formula	symmetry	case	method	remark	result	experiment
Sc<sub>2</sub>O	Fd-3m	-	DFT-r2SCAN	-	magnetization M 0.0 μB per atom	-
SrTcN<sub>3</sub>	C2/c	-	DFT-r2SCAN	-	formation enthalpy -0.5 eV/atom	-
PtCdBi	F-43m	-	Meep, on r2SCAN+rVV10	-	wire-grid extinction ratio (ER) at λ = 193 nm 13.2 dB; optical transmission through the wire-grid polarizer (WGP) at 193 nm 28 %	-
delafossite LaCuO<sub>2</sub>	-	-	a learned potential, harmonic, on a structure that the potential relaxed and DFT didn't	-	frequency of the softest zone-centre optic mode with a machine-learning interatomic potential (negative when imaginary) 118 cm^-1; highest Γ-point phonon frequency without LO-TO splitting (machine-learning potential) 655 cm^-1; lowest vibrational wavenumber among modes that double the unit cell (machine-learned force field, negative when imaginary) 30 cm^-1; frequency of the most unstable phonon mode with a machine-learned interatomic potential (negative, or 0 if all modes are stable) 0 cm^-1; upper limit of the phonon spectrum predicted by an ML potential 719 cm^-1; ⟨ω<sub>ph</sub>⟩ (ML potential) 277 cm^-1	highest zone-centre phonon 652 cm⁻¹ (3-layer polytype, powder, Raman)
HfZr<sub>2</sub>C<sub>2</sub>	C2/c	-	the Boltzmann equation for a metal (r2SCAN, scaled by Ziman's formula, with PBEsol's spin-orbit correction)	-	ρ<sub>ph</sub>(77 K) from Ziman's resistivity formula 3.06 uOhm cm	-
TlSbF<sub>6</sub>	R-3m	-	r2SCAN+rVV10	-	magnetization M 0.0 μB per atom	-
HfSnS<sub>3</sub>	Pnma	-	derived from AMSET without the carriers' screening of phonons (r2SCAN's bands fitted to HSE06's, with spin-orbit coupling), and from the phonons' Boltzmann equation (r2SCAN+rVV10)	-	p-type zT_max at 900 K with κ<sub>lat</sub> extrapolated from 300 K 0.42	-
inverse spinel NiFe<sub>2</sub>O<sub>4</sub>	Imma	temperature: 300	DFT-HSE06	without scattering by spins	largest principal value of the lattice thermal conductivity tensor at 300 K (HSE06, phonon BTE) 28.32 W/m·K; direction-averaged LTC in the isotopically pure limit at 300 K (phonon BTE at the HSE06 level) 27.75 W/m·K; a-axis lattice thermal conductivity at 300 K (BTE, HSE06) 28.32 W/m·K; phononic thermal conductivity κ<sub>ph</sub> parallel to the crystallographic b axis at 300 K from the BTE at the HSE06 level 27.64 W/m·K; c-axis lattice thermal conductivity at 300 K from the Boltzmann transport equation with HSE06 26.58 W/m·K	NiFe2O4 (Fd-3m): thermal conductivity 12.3 W/(m K) (polycrystal, 93.3% dense, 300 K, laser flash diffusivity)
TiCo<sub>5</sub>	Cmmm	-	DFT-r2SCAN	-	magnetization M 1.2 μB per atom	-
La<sub>2</sub>InN	Cmcm	-	DFT-r2SCAN	-	mass per unit volume 6.92 g/cc; E<sub>compound</sub> − E<sub>competing</sub> phases 45 meV atom⁻¹; energy of cohesion 4.83 eV/atom; density of states at the Fermi level 0.56 per eV per atom	-
ZrSn<sub>2</sub>Se<sub>4</sub>	Pbam	-	DD-r2SCANH with spin-orbit coupling	-	theoretical E<sub>gap</sub> 1.1 eV	-
Si(SeO<sub>4</sub>)<sub>2</sub>	C2/c	-	r2SCAN+rVV10	-	magnetization M 0.0 μB per atom	-